First-principles data

Task: estimate the PBEsol result for MgScNO (space group Pbcm) (at 6 GPa).
Answer: volume 11.8 A^3/atom

Task: estimate the r2SCAN result for CaCu6Ge2 (space group P4/mmm).
Answer: volume 14.7 A^3/atom

Q: What does MACE-MPA-0 (machine-learned potential) give for Ca2LaIn9 (space group I4/mmm) (I4/mmm order with 56% unlike pairs)?
A: The volume is 26.9 A^3/atom.

Q: What does r2SCAN give for LaY3Ge2Mo2O16 (space group C2) (+1.5% biaxial strain in the (010) plane)?
A: The volume is 12.6 A^3/atom.

Task: estimate the r2SCAN+D3(BJ) result for antimony selenobromide (SbSeBr) (space group P63mc).
Answer: volume 29.8 A^3/atom

Q: What does HSEsol give for MnP-type MoAs (space group Pnma) (-0.75% uniaxial strain along [010])?
A: The volume is 15.5 A^3/atom.

Q: What does PBEsol give for La2IrO5 (space group I4/m) (+1.6% biaxial strain in the (100) plane)?
A: The volume is 14.7 A^3/atom.

Task: estimate the r2SCAN result for Ti2CrPt (space group Ama2) (remark: not the ground state; doubtful).
Answer: volume 15.2 A^3/atom

Task: estimate the PET-MAD-S 1.6 (machine-learned potential) result for VHfCN (space group R3m).
Answer: volume 10.4 A^3/atom

Task: estimate the HSE06 result for CaGa2SSe3 (space group P1).
Answer: volume 26.4 A^3/atom

Q: What does PBEsol give for NbCo3NiAg (space group R3m)?
A: The volume is 12.2 A^3/atom.

Q: What does WC give for SrPbMgH6 (space group P3m1)?
A: The volume is 12.1 A^3/atom.

Task: estimate the PBEsol result for Y2Pt4ZnGa3 (space group P-4m2) (-3.6% uniaxial strain along [110]).
Answer: volume 17.6 A^3/atom

Task: estimate the r2SCAN result for LiZrPdGa (space group P-43m).
Answer: volume 15.8 A^3/atom

Q: What does mBEEF give for ZnWN2 (space group P63mc) (at 20 GPa)?
A: The volume is 9.9 A^3/atom.

Q: What does r2SCAN+SOC give for LaLu5IrS2 (space group Amm2)?
A: The volume is 23.1 A^3/atom.

Task: estimate the r2SCAN result for La2OsRhSi4 (space group Amm2).
Answer: volume 19.1 A^3/atom

Q: What does r2SCAN give for InGa2BAs4 (space group R3m)?
A: The volume is 21.9 A^3/atom.

Task: estimate the PBEsol result for WMoRuCu (space group Pmm2).
Answer: volume 14.0 A^3/atom

Q: What does WC give for MgHg3Se2Te2 (space group Cmm2)?
A: The volume is 31.9 A^3/atom.

Task: estimate the PBEsol result for Mn2CoSi (space group F-43m).
Answer: volume 10.7 A^3/atom

Q: What does SevenNet-0 (machine-learned potential) give for Dy4SnSiS2 (space group I-4m2)?
A: The volume is 24.3 A^3/atom.

Q: What does PBEsol give for TiCo4Ge3 (space group I4/mmm) (at 9 GPa)?
A: The volume is 11.4 A^3/atom.

Q: What does vdW-DF give for In2Ti2O7 (space group C2/m)?
A: The volume is 14.7 A^3/atom.

Q: What does r2SCAN give for SrLaScO4 (space group I4mm)?
A: The volume is 14.6 A^3/atom.

Task: estimate the PBEsol result for Sc6Zn6SnPb2 (space group C2/m) (at 3 GPa).
Answer: volume 18.3 A^3/atom

Q: What does r2SCAN0 give for monoclinic Cu2SiS3 (space group Cc)?
A: The volume is 17.6 A^3/atom.

Task: estimate the SOGGA11 result for Fe7Co2 (space group P-3m1).
Answer: volume 12.2 A^3/atom

Task: estimate the MACE-MPA-0 (machine-learned potential) result for In2Al2NAs3 (space group Pmm2) (-2% uniaxial strain along [001]).
Answer: volume 22.2 A^3/atom

Q: What does r2SCAN give for MoSi4C5 (space group R3m)?
A: The volume is 10.8 A^3/atom.

Q: What does r2SCAN give for Ag12NiIn3 (space group P4/mmm)?
A: The volume is 17.7 A^3/atom.

Q: What does HSE06 give for hanawaltite (Hg7O3Cl2) (-2% biaxial strain in the (001) plane)?
A: The volume is 23.6 A^3/atom.
Experiment gives unstrained Hg7O3Cl2 (Pbcm) a volume of 22.09 Å³/atom (diffraction).